First-principles data

With DSH, we obtain for C6H18SSi2 (C2/c) (at 4 GPa) a calculated smallest valence-to-conduction band gap at the same k-point of 8.153 eV. With PBE0, we obtain for AuIn₃As₂Se₂ (P-4m2, No. 115) (remark: doubtful: the k-mesh, or the interpolation on it, may be too coarse) a calculated smallest valence-to-conduction band gap at the same k-point of 0.745 eV. Calculations on LiIO3 (P63) with DFT-r2SCAN yield a calculated smallest valence-to-conduction band gap at the same k-point of 3.900 eV. With DFT-HSE06, we obtain for Sr3In3Ge2TaO14 (P321) a calculated smallest valence-to-conduction band gap at the same k-point of 4.529 eV. Calculations on C₁₆H₄Cl₄N₄ (P-1, No. 2) with HSE06+D3(BJ) yield a calculated smallest valence-to-conduction band gap at the same k-point of 2.299 eV. With DFT-PBEsol, we obtain for Cs₂TlAs (Amm2, No. 38) a calculated smallest valence-to-conduction band gap at the same k-point of 0.296 eV. With GW (G0W0@HSE06), we obtain for Li₂MoSe₄ (Fd-3m, No. 227) a calculated smallest valence-to-conduction band gap at the same k-point of 1.434 eV. With MS-PBEl, we obtain for Cs₂HAuCl₆ (I4/mmm, No. 139) a calculated smallest valence-to-conduction band gap at the same k-point of 2.125 eV. Calculations on hexagonal GeSb4Te7 (P-3m1) with rev-vdW-DF2 (remark: doubtful: the gap is so narrow that the bands may be crossed or inverted) yield a calculated smallest valence-to-conduction band gap at the same k-point of 0.105 eV. Calculations on stibnite (antimony trisulfide) with HSE06+D3(BJ) yield a calculated smallest valence-to-conduction band gap at the same k-point of 1.982 eV. When it is measured, the smallest direct gap is 1.72 eV (single crystal, direct, optical absorption). Calculations on orthorhombic barium indate (+1% axial strain in the [010] direction) with DFT-r2SCAN yield a calculated smallest valence-to-conduction band gap at the same k-point of 1.402 eV. Experimentally, Ba2In2O5 (Ima2) has an optical gap of 2.94 eV (at an unstated temperature, by diffuse reflectance spectroscopy, on a polycrystal). With rev-vdW-DF2, we obtain for SeOI2 (P21/m) (on the lattice of SOI2) a calculated smallest valence-to-conduction band gap at the same k-point of 1.235 eV. With HSE06+D3, we obtain for In₃GaTeSe₃ (R3m, No. 160) (-2.4% strain along [11-20], no Poisson relaxation) a calculated smallest valence-to-conduction band gap at the same k-point of 0.853 eV, a strain energy of 3.985 meV per atom and a σ_uniaxial (tensile > 0) of -2.438 GPa. With DFT-r2SCAN, we obtain for Ba₂ZnO₃ (Immm, No. 71) (+1% axial strain in the [100] direction) a calculated smallest valence-to-conduction band gap at the same k-point of 1.203 eV. Calculations on cyclododecasulfur (sulfur) with HSE06+D3(BJ) yield a calculated smallest valence-to-conduction band gap at the same k-point of 3.405 eV. Calculations on Ag₂CdSnS₄ (Ama2, No. 40) (at the lattice parameters of Ag₂ZnSnS₄) with DFT-HSE06 yield a calculated smallest valence-to-conduction band gap at the same k-point of 1.201 eV.